DFT results

formula, space group, case, theory, remark, result, expt.
L10 AuCu, P4/mmm, -0.8% uniaxial strain along [110], r²SCAN, -, volume 15 Å³ per atom, unstrained AuCu (P4/mmm): volume = 14.39 Å³/atom (diffraction)
ScTa₅, C2/m, -, r²SCAN, -, bulk modulus 155 GPa, -
YPd₄Cu₂Si, R3̄m, "biaxial ε∥ = +0.75%, (0001) plane", PBEsol, -, "density of states within about 0.2 eV of the Fermi level 0.474 states/eV per atom; energy relative to the unstrained cell 1.282 meV/atom; mean in-plane stress, positive in tension 1.803 GPa", -
ZrSc₂Ti₃Sn₃, Amm2, -, PBEsol, -, formation energy -0.5 eV per atom, -
U2N2S, P-3m1, -, r²SCAN, doubtful, volume 17 Å³ per atom, -
Au₆ZnGa, Fmmm, -, PBEsol, -, reflectance at 589 nm 73.53 %; extinction coefficient at 589 nm 3.543; extinction coefficient at 193 nm 1.637, -
Zr₄CoNi, I422, -, EAM (force field), -, elastic constant C44 51.98 GPa; Poisson's ratio (Hill average) 0.368; longitudinal speed of sound in a polycrystal 4.855 km/s; transverse speed of sound in a polycrystal 2.218 km/s; elastic Debye temperature 284.1 K, -
ZnPtF₆, P3̄1c, -, LDA, doubtful: it includes the strain energy of another functional's geometry, formation energy -1.9 eV per atom, -
Fe₆SnSi, P4/mmm, "under uniaxial strain of +3.6% in the [110] direction, other dimensions fixed", PBEsol, doubtful, energy relative to the unstrained cell 10.34 meV/atom, -
Cu₆SnO₈, Fm3̄m, under an applied pressure of 6 GPa, r²SCAN, -, volume 12 Å³ per atom, -
In3IrO6, R-3, -, MACE-MPA-0 (machine-learned potential), -, bulk modulus 136 GPa, -
PdS₂, Pnnm, "biaxial ε∥ = +2.4%, (100) plane", HSE06, -, density of states within about 0.2 eV of the Fermi level 0.387 states/eV per atom, -
SnGePb₄, Cm, -, PET-OMAD-S (machine-learned potential), -, formation energy 0.2 eV per atom, -
NbNi₃, R3̄m, -, SevenNet-l3i5 (machine-learned potential), -, volume 12 Å³ per atom, NbNi3 (Pmmn): volume = 12.32 Å³/atom (diffraction)
Ag₂ZnBr₄, Aem2, -, PBEsol, -, density 5.058 g/cm³; mean distance to the nearest neighbour 2.485 Å; lattice constant a 8.209 Å; lattice constant b 8.012 Å; lattice constant c 11.99 Å; mean distance from the Br site to its first shell of neighbours 2.507 Å, -
HfRu₄Zn₂Ge, P4/mmm, -, PBEsol, -, formation energy -0.3 eV per atom, -
TaMo₃Se₃Te₅, P3m1, -, optB88-vdW, -, density of states within about 0.4 eV of the Fermi level 0.292 states/eV per atom, -
Rb₂MgMnF₆, P4/mmm, "biaxial ε∥ = +1%, (001) plane", PBEsol, not the ground state, "largest spin moment on one atom 4.111 μB; energy relative to the unstrained cell 1.069 meV/atom; mean in-plane stress, positive in tension 1.255 GPa", -
Y₂CuZn₄Ga₃, P4̄m2, "biaxial ε∥ = +2%, (100) plane", PBEsol, -, calculated band gap 0.0 eV, -
Ti₂In₃, P4/m, -, MACE-MPA-0 (machine-learned potential), -, shear modulus (Hill average) 42.72 GPa; Young's modulus (Hill average) 110.2 GPa; elastic constant C11 135.2 GPa; elastic constant C12 56.07 GPa; elastic constant C13 69.62 GPa; elastic constant C33 128.9 GPa, -
ZrSe₂O₆, P3̄m1, "biaxial ε∥ = +1.5%, (0001) plane", r2SCAN+D3(BJ), -, calculated smallest direct gap 4.555 eV, -
SnTe₃, P4/nmm, -, PET-OMat-S (machine-learned potential), -, elastic constant C44 5.20 GPa; Poisson's ratio (Hill average) 0.375, -
Zr₂MnIr₂NiAl₂, P4̄m2, -, HSE06, -, volume 15 Å³ per atom, -
Ir₄As₄TeS₃, R3, -, MACE-MPA-0+D3(BJ) (machine-learned potential), -, bulk modulus 184 GPa, -